Computed values

1. CoZn5O6 (P3m1), +1% biaxial strain in the (0001) plane: PBEsol lattice strain perpendicular to the (0001) planes -1.030 %
2. Sr2CaTi3O9 (P4/mmm), at 3 GPa: LAK calculated lowest direct bandgap 2.989 eV
3. KCrAs$_{2}$S$_{7}$ (C2), +0.8% biaxial strain in the (001) plane: PBEsol volume 25.0 Å^3/atom
4. MnTe (Fm-3m), +1% biaxial strain in the (111) plane: r2SCAN (remark: not the ground state) Fermi-level density of states 0.362 states/eV per atom, Fermi velocity averaged over the Fermi surface 6.351 10⁵ m/s, DOS spin polarization near E$_{F}$ 15.91 %, maximum atom-resolved spin moment 4.399 μ_B; vs measured: unstrained MnTe (hexagonal NiAs type, P63/mmc): ordered moment = 4.8 μB (for Mn, neutron diffraction)
5. hexagonal lithium antimonide: PBEsol a 4.643 Å, lattice parameter c 8.258 Å, theoretical density 3.071 g cm⁻³, mean NN distance 2.681 Å; vs measured: a = 4.7, c = 8.31 Å (Na3As type), density = 2.96 g/cm³ (hexagonal, calculated density)
6. ordered AlSb$_{0.75}$P$_{0.25}$ (P-43m), -2% biaxial strain in the (001) plane: GLLB-SC calculated band gap E$_{g}$ 1.46 eV
7. Zr$_{2}$NbHfSi$_{4}$ (Pm): r2SCAN E$_{form}$ -0.85 eV/atom
8. SrSnTi$_{2}$S$_{6}$ (P4/mmm): PBE (remark: doubtful) electronic density of states near the Fermi level (within about 0.2 eV) 0.251 states/eV per atom
9. epsilon-Fe2N-type tungsten semicarbide, -1.5% biaxial strain in the (0001) plane: PBE electronic density of states near the Fermi level (within about 0.2 eV) 0.580 states/eV per atom, strain energy E$_{s}$ 9.125 meV/atom, average in-plane stress (tensile positive) -7.480 GPa
10. cubic cadmium sulphide (F-43m): Stillinger-Weber (force field) volume 24.8 Å^3/atom; vs measured: volume = 24.81 Å³/atom (diffraction)
11. Ti$_{7}$Nb$_{2}$ (P-6m2), -1.6% uniaxial strain along [0001]: PET-OMat-S (machine-learned potential) volume 17.3 Å^3/atom
12. BaSi (barium monosilicide) (Cmcm), at 1.5 GPa: PBEsol volume 29.2 Å^3/atom; vs measured: BaSi (Cmcm) at ambient pressure: volume = 30.97 Å³/atom (diffraction)
13. Mo$_{2}$CSi (R-3m): PET-OMat-S (machine-learned potential) elastic stiffness constant C$_{11}$ 248.4 GPa, elastic stiffness constant C$_{12}$ 132.3 GPa, elastic stiffness constant C$_{13}$ 188.9 GPa, elastic stiffness constant C$_{33}$ 363.2 GPa, elastic stiffness constant C$_{44}$ -7.28 GPa
14. Al$_{6}$PAs$_{2}$Sb$_{3}$ (P3m1), +0.75% biaxial strain in the (0001) plane: LDA (remark: doubtful) CBM effective mass 0.23 m_e
15. InGaAlN$_{3}$ (P3m1): PBEsol a 3.268 Å, lattice parameter c 16.07 Å, theoretical density 5.667 g cm⁻³, mean NN distance 1.963 Å, shortest bond length from N to its first coordination sphere 1.871 Å, maximum distance from N to its first-shell neighbors 2.175 Å
16. In4P3As (Cm): SevenNet-0 (machine-learned potential) E$_{form}$ -0.22 eV/atom